We ran AM05 on PtNi3Al4 (Pm) and found that its ΔEf is -0.68 eV/atom. In the lab, PdO (P42/mmc) shows a volume of 12.23 Å³/atom (diffraction). When tetragonal PdO (P4_2/mmc) is calculated with DFT (PBEsol), the mean atomic volume is 12.4 Å³ per atom. When Mg3B5C (Amm2) is calculated with DFT (PBE), the length of lattice vector a is 3.519 Å, the b is 3.007 Å, the cell parameter along the c axis is 15.69 Å, the density ρ is 2.780 g cm⁻³ and the average nearest-neighbor distance ⟨dNN⟩ is 1.962 Å. When ZrNbN2 (P4/mmm) is calculated with DFT (PBEsol), the length of lattice vector a is 3.156 Å, the cell parameter along the c axis is 4.470 Å, the density ρ is 7.915 g cm⁻³ and the average nearest-neighbor distance ⟨dNN⟩ is 2.231 Å. We ran PW91 on FeCoPtNi (Pmmm) (-1.6% biaxial strain in the (001) plane) and found that its mean atomic volume is 12.3 Å³ per atom. We ran DFT (LDA) on Zn2SSe (P4/nmm) and found that its density of electronic states g(E) within roughly 0.2 eV on either side of the Fermi level is 0.261 states/eV per atom. We ran hybrid DFT (HSE06) on In2Ga2SeTe3 (Fmm2) (+3% biaxial strain in the (100) plane, other dimensions held) and found that its calculated E_gap is 1.11 eV. We ran DFT (r2SCAN) on Ta2MoRu3Si3 (Amm2) (remark: doubtful: the average over energy may be far from the value at the Fermi level itself, and can even change the other way) and found that its density of electronic states g(E) within roughly 0.2 eV on either side of the Fermi level is 0.595 states/eV per atom.